## Ti3SrBa2O9 (Cmmm)
SevenNet-0 (machine-learned potential) results
formation energy: -3.14 eV per atom

## anti-Ruddlesden–Popper Ca4As2O, -1% uniaxial strain along [001]
TPSS results
hole mass (harmonic mean over directions): 0.406 m_e

## WMo3Te8 (P-6m2)
rVV10 results
lattice constant a: 3.598 Å
lattice constant c: 28.47 Å
density: 7.766 g/cm³
mean distance to the nearest neighbour: 2.766 Å

## wurtzite GaAs (P6_3mc), -3% biaxial strain in the (0001) plane
GFN1-xTB (tight binding) results
remark: without LO-TO splitting
highest zone-center phonon: 240 cm⁻¹
experimental value: GaAs (P63mc): highest zone-centre phonon = 267 cm⁻¹ (nanostructure, Raman scattering at room temperature)

## WP (I4_1md)
GGA-PBEsol results
density: 12.46 g/cm³
mean distance to the nearest neighbour: 2.448 Å
lattice constant a: 3.211 Å
lattice constant c: 11.10 Å
mean distance from the W site to its 6 nearest neighbours: 2.451 Å
experimental value: WP (MnP-type, Pnma): density = 12.3 g/cm³

## ordered Rb0.5Li0.5HO (Pm)
GGA-PBEsol results
formation energy: -1.41 eV per atom

## V2LuLaO8 (I-4m2)
PET-MAD-S 1.6 (machine-learned potential) results
elastic constant C44: 39.85 GPa
Poisson's ratio (Hill average): 0.349
longitudinal speed of sound in a polycrystal: 5.597 km/s
transverse speed of sound in a polycrystal: 2.694 km/s
elastic Debye temperature: 374.6 K

## MnLiK2F6 (Fm-3m)
GGA-PBEsol results
magnetic moment: 0.40 μB per atom

## Ge2PBr, ultrathin sheet, +2% biaxial strain in its plane
MACE-MPA-0 (machine-learned potential) results
lowest optical phonon at the zone centre (negative if imaginary): -49.63 cm⁻¹

## CdHg7S6Te2 (P3m1)
PET-OMat-S (machine-learned potential) results
remark: without LO-TO splitting
highest zone-center phonon: 265 cm⁻¹

## CaCo2SnO6 (R32), at 6 GPa
DFT-LDA results
remark: doubtful: the gap is so narrow that the bands may be crossed or inverted
theoretical band gap: 0.07 eV

## NbTaAlYO8 (P2)
SevenNet-0 (machine-learned potential) results
volume: 11.9 Å³ per atom